[DFT-r2SCAN] Ti5Ge3 in P6_3/mcm: electron-phonon resistivity at 300 K = 57.0 μΩ cm [experiment: resistivity 163.9 μΩ cm (298 K)]
[PBEsol with spin–orbit coupling] Ti2MnPt in P4/mmm: electron-phonon resistivity at 300 K = 37.0 μΩ cm
[DFT-r2SCAN] Ta2V3Si in P63/mmc: electron-phonon resistivity at 300 K = 74.0 μΩ cm
[DFT-r2SCAN] MgAg2Cd in Fm-3m: electron-phonon resistivity at 300 K = 4.5 μΩ cm
[DFT-PBEsol] Co4Ga in I4/m: electron-phonon resistivity at 300 K = 7.5 μΩ cm
[DFT-r2SCAN] HfRh4Zn2In in P4/mmm: electron-phonon resistivity at 300 K = 7.5 μΩ cm
[DFT-r2SCAN] LaPtGa6 in P4/mmm: electron-phonon resistivity at 300 K = 22.0 μΩ cm
[DFT-r2SCAN] cementite-type Pd3Si: electron-phonon resistivity at 300 K = 24.0 μΩ cm
[DFT-PBEsol] SrCr2As2 in I4/mmm: electron-phonon resistivity at 300 K = 44.0 μΩ cm [experiment: resistivity 430 μΩ cm (along c, 300 K, two-probe with soldered Sn contacts)]
[DFT-r2SCAN] Ta4NiP in P4/mcc: electron-phonon resistivity at 300 K = 58.0 μΩ cm
[PBEsol with spin–orbit coupling] Zr2SnC MAX phase in P63/mmc: electron-phonon resistivity at 300 K = 18.0 μΩ cm
[DFT-r2SCAN] Pd8In2S in P4/mmm: electron-phonon resistivity at 300 K = 27.0 μΩ cm